Simulation summary

DFT (PBEsol) predicts that BaSr2SnC (P4/mmm) has a density of states N(E) averaged over approximately E_F ± 0.2 eV of 1.105 states/eV per atom, a G_Hill of 20.87 GPa, a Hill-averaged Young's modulus of 51.84 GPa, a single-crystal elastic constant C11 of 70.36 GPa, a single-crystal elastic constant C12 of 15.68 GPa and a single-crystal elastic constant C13 of 24.38 GPa.

AM05 predicts that C1 Hf3 N3 Zr1 (Pm-3m) has a density of states N(E) averaged over approximately E_F ± 0.2 eV of 0.268 states/eV per atom.

DFT (PBEsol) gives Ta2NbN3 (Amm2) a density of states N(E) averaged over approximately E_F ± 0.2 eV of 0.059 states/eV per atom, a G_Hill of 247.9 GPa, a Hill-averaged Young's modulus of 603.2 GPa, a Poisson's ratio (Voigt–Reuss–Hill average) of 0.217, an isotropic aggregate V_P of 7.283 km/s and a transverse acoustic velocity v_T in polycrystalline form of 4.380 km/s.

HSE06 hybrid DFT gives As1 Ga2 In1 N2 (Imm2) a density of states N(E) averaged over approximately E_F ± 0.2 eV of 0.075 states/eV per atom, a G_Hill of 52.91 GPa, a Hill-averaged Young's modulus of 138.7 GPa, a Poisson's ratio (Voigt–Reuss–Hill average) of 0.311, an empirically estimated Vickers hardness of 7.990 GPa and an isotropic aggregate V_P of 5.575 km/s.

HISS+SOC gives Al4 Rh1 Ti1 (Cmmm) a density of states N(E) averaged over approximately E_F ± 0.2 eV of 0.271 states/eV per atom.

vdW-DF gives Mo2 Ni1 (I4/mcm) a density of states N(E) averaged over approximately E_F ± 0.2 eV of 1.120 states/eV per atom.

BEEF-vdW gives Ag1 Au1 Sc1 (I4mm) a density of states N(E) averaged over approximately E_F ± 0.2 eV of 0.408 states/eV per atom and a ⟨v_F⟩ of 5.158 10⁵ m/s.

r2SCAN+rVV10 gives Co1 Ni1 Pt2 Si2 (R3m) ((0001) in-plane biaxial strain of -0.75%) a density of states N(E) averaged over approximately E_F ± 0.2 eV of 0.316 states/eV per atom, a strain energy of 1.276 meV per atom and an avg. in-plane stress (+ = tension) of -1.994 GPa.

LDA (VWN)+SOC gives La3 N4 Zr2 (P-3m1) a density of states N(E) averaged over approximately E_F ± 0.2 eV of 0.438 states/eV per atom.

HSEsol gives Ag1 Mo1 Rh1 (Imm2) a density of states N(E) averaged over approximately E_F ± 0.2 eV of 0.491 states/eV per atom and a ⟨v_F⟩ of 5.276 10⁵ m/s.

r2SCAN+SOC gives Al1 Ga2 P1 Sb2 (P3m1) (+1.5% axial strain in the [1-100] direction) a density of states N(E) averaged over approximately E_F ± 0.2 eV of 0.026 states/eV per atom.

DFT (PBEsol) predicts that Nb1 Ta1 V1 (Imma) (+1.5% [100]/[001] shear strain) has a density of states N(E) averaged over approximately E_F ± 0.2 eV of 1.260 states/eV per atom, a strain energy of 0.622 meV per atom and a stress in shear of 0.776 GPa.

DFT-LDA predicts that Au2 Ca1 In1 (Fm-3m) has a density of states N(E) averaged over approximately E_F ± 0.2 eV of 0.383 states/eV per atom and a ⟨v_F⟩ of 9.503 10⁵ m/s.

HSE06+D3(BJ) predicts that Bi1 Sb1 Te1 (C2/m) (at p = 1 GPa) has a density of states N(E) averaged over approximately E_F ± 0.2 eV of 0.108 states/eV per atom.

WC gives Cu1 Ga1 Ge1 (P4/nmm) a density of states N(E) averaged over approximately E_F ± 0.2 eV of 0.376 states/eV per atom.

r2SCAN meta-GGA predicts that As1 Bi3 Nb3 Ta1 (Pmm2) (-1.2% axial strain in the [010] direction) has a density of states N(E) averaged over approximately E_F ± 0.2 eV of 0.254 states/eV per atom, a strain energy of 1.044 meV per atom and a uniaxial stress (+ tensile, − compressive) of -1.310 GPa.

TPSS predicts that Ga2 Ni3 W1 (P4/mmm) has a density of states N(E) averaged over approximately E_F ± 0.2 eV of 0.607 states/eV per atom.

HSE06 hybrid DFT predicts that MoNi2Al (P4/mmm) (+1.5% shear strain between [110] and [001]) has a density of states N(E) averaged over approximately E_F ± 0.2 eV of 0.597 states/eV per atom, a ⟨v_F⟩ of 4.519 10⁵ m/s, a strain energy of 1.241 meV per atom and a stress in shear of 2.208 GPa.

MS2 gives Ga1 Li3 (Fm-3m) a density of states N(E) averaged over approximately E_F ± 0.2 eV of 0.391 states/eV per atom and a ⟨v_F⟩ of 8.203 10⁵ m/s.

DFT-LDA gives Cu2 Mg1 Sc1 (Fm-3m) (+2% (111) biaxial strain, out-of-plane dimension fixed) a density of states N(E) averaged over approximately E_F ± 0.2 eV of 0.749 states/eV per atom and a ⟨v_F⟩ of 4.605 10⁵ m/s.

r2SCAN meta-GGA predicts that C4 Ta1 Ti4 (I4/m) has a density of states N(E) averaged over approximately E_F ± 0.2 eV of 0.395 states/eV per atom.

DFT-LDA predicts that B2 RuZr (Pm-3m) has a density of states N(E) averaged over approximately E_F ± 0.2 eV of 0.323 states/eV per atom and a ⟨v_F⟩ of 7.002 10⁵ m/s.

r2SCAN meta-GGA gives Ba1 Cu1 O2 (P4/mmm) a density of states N(E) averaged over approximately E_F ± 0.2 eV of 0.179 states/eV per atom and a ⟨v_F⟩ of 6.828 10⁵ m/s.

rSCAN gives ScPt5Si (P4/mmm) a density of states N(E) averaged over approximately E_F ± 0.2 eV of 0.298 states/eV per atom.

WC predicts that Au1 Cu1 Zn1 Zr1 (F-43m) has a density of states N(E) averaged over approximately E_F ± 0.2 eV of 0.354 states/eV per atom and a ⟨v_F⟩ of 5.413 10⁵ m/s.

HSE06+D3(BJ) predicts that Hf1 S2 Se2 Te2 Zr2 (Cm) ((001) in-plane biaxial strain of -1.2%) has a density of states N(E) averaged over approximately E_F ± 0.2 eV of 0.063 states/eV per atom.

r2SCAN meta-GGA gives Hf1 Nb5 (C2/m) a density of states N(E) averaged over approximately E_F ± 0.2 eV of 1.440 states/eV per atom.

vdW-DF3-opt1 gives Au2 Pt1 (C2/m) a density of states N(E) averaged over approximately E_F ± 0.2 eV of 0.511 states/eV per atom.

TASK predicts that BAl4N2As3 (I-4m2) has a density of states N(E) averaged over approximately E_F ± 0.2 eV of 0.086 states/eV per atom.

In experiments on unstrained TiSi2 (Fddd), the plasma energy is 4.2 eV (optical). r2SCAN meta-GGA gives C54 TiSi2 (Fddd) (+1.2% uniaxial strain along [001]) a density of states N(E) averaged over approximately E_F ± 0.2 eV of 0.356 states/eV per atom, a free-carrier plasma energy averaged over all directions of 5.304 eV, an orientation-averaged ρλ product of 11.94 10⁻¹⁶ Ω m² and a uniaxial stress (+ tensile, − compressive) of 4.576 GPa.

As measured, unstrained FeB (Pnma) has an ordered moment of 1.1 μB (for Fe, 4 K, magnetisation). r2SCAN meta-GGA gives FeB (Cmcm) (+2.4% biaxial strain in the (001) plane) a density of states N(E) averaged over approximately E_F ± 0.2 eV of 0.482 states/eV per atom, a ⟨v_F⟩ of 3.635 10⁵ m/s, a spin polarization P close to the Fermi level of -48.61 %, a maximum atom-resolved spin moment of 2.136 Bohr magnetons, a strain energy of 14.49 meV per atom and an avg. in-plane stress (+ = tension) of 11.30 GPa.

DFT (PBEsol) predicts that V3O4 (I4/mmm) (remark: doubtful) has a density of states N(E) averaged over approximately E_F ± 0.2 eV of 0.774 states/eV per atom, a spin polarization P close to the Fermi level of 28.08 % and a maximum atom-resolved spin moment of 1.226 Bohr magnetons.